First-principles data

ordered Ba$_2$Sb$_{0.75}$P$_{0.25}$ (Amm2, No. 38) | PET-MAD-S 1.6 (machine-learned potential) | cell volume per atom 40.9 Å³/atom
As1 Cd1 Sb1 Sr2 (Cmc2$_1$, No. 36) | HSE | cell volume per atom 31.6 Å³/atom
H6 Li2 Pt1 (Fm$\bar{3}$m, No. 225), biaxial ε$_∥$ = +2.4%, (001) plane | CHGNet 0.3.0 (machine-learned potential) | cell volume per atom 8.6 Å³/atom
Mo1 S2 Te2 Zr1 (P3m1, No. 156) | rev-vdW-DF2 | cell volume per atom 24.3 Å³/atom
ordered BeHg$_{0.5}$Zn$_{0.5}$Te$_2$ (P3m1, No. 156) | PBEsol+U | cell volume per atom 26.4 Å³/atom
SbTaO4 (I41/a) | MACE-MPA-0+D3(BJ) (machine-learned potential) | cell volume per atom 12.7 Å³/atom [experiment: SbTaO4 (Pnna): volume 13.37 Å³/atom (diffraction)]
Ca1 Ge1 O5 Zr1 (C2/c, No. 15) | r²SCAN+SOC | cell volume per atom 13.4 Å³/atom
C5 Ta6 (C2/m, No. 12), biaxial ε$_∥$ = +2%, (001) plane | r²SCAN | cell volume per atom 12.3 Å³/atom
Cu1 In1 S3 Sr1 (Cmcm, No. 63) | r²SCAN | cell volume per atom 20.9 Å³/atom
Ir2 Mo1 Ti3 (Cmmm, No. 65), biaxial ε$_∥$ = -0.5%, (001) plane | HISS | cell volume per atom 14.6 Å³/atom
ordered CdS$_{0.2}$Se$_{0.2}$Te$_{0.6}$ (R3m, No. 160) | PET-MAD-S 1.6 (machine-learned potential) | cell volume per atom 31.8 Å³/atom
C1 N4 Si2 (Aea2, No. 41), +2.4% strain applied along the [100] axis | PET-MAD-S 1.6 (machine-learned potential) | cell volume per atom 13.4 Å³/atom